First-principles data

monoclinic In2Te5 (diindium pentatelluride) (#12) (under uniaxial strain of +1.5% in the [010] direction) was studied in r2SCAN+D3(BJ), where its distance from tellurium to the furthest atom in its first coordination sphere equals 3.052 Å and its average transverse strain equals -0.521 %.
When unstrained As2EuMg2 (P-3m1) is measured, a = 4.393, c = 7.321 Å (X-ray diffraction). Within PBEsol, trigonal As2EuMg2 (#164) (-1% isotropic strain within the (0001) plane) is found to have a unit-cell parameter a of 4.318 Å, a c-axis lattice parameter of 7.145 Å, a mass per unit volume of 5.043 g cm⁻³, a mean nearest-neighbor separation of 2.717 Å, a distance from arsenic to the closest atom in its first coordination shell of 2.629 Å and a distance from arsenic to the furthest atom in its first coordination sphere of 2.732 Å.
Within HISS, orthorhombic AlLu2Pt2 (#71) (in the unit cell of Lu2Ni2Al) is found to have an average DOS within approximately ±0.2 eV of the Fermi level of 0.372 states/eV per atom.
cubic PRuTa (#216) was studied in PBEsol, where its E_form equals -0.5 eV atom⁻¹.
trigonal CaCoO6Pt (#149) was studied in PBEsol (remark: doubtful: two programs disagree under PBEsol), where its largest on-site spin moment equals 1.000 Bohr magnetons.
Experiment gives KTaO3 (Pm-3m) a band gap of 3.5 eV (n-type). Within rev-vdW-DF2, cubic KTaO3 (potassium tantalum oxide) (#221) (under uniaxial strain of +1% in the [111] direction) is found to have a calculated band-gap energy of 2.1 eV.
Within r²SCAN, monoclinic ordered SnS0.25Te0.75 (#12) is found to have a mean atomic volume of 30 Å3/atom.
Within PBEsol, trigonal Al2C2Ca (#164) is found to have an E_form of -0.3 eV atom⁻¹.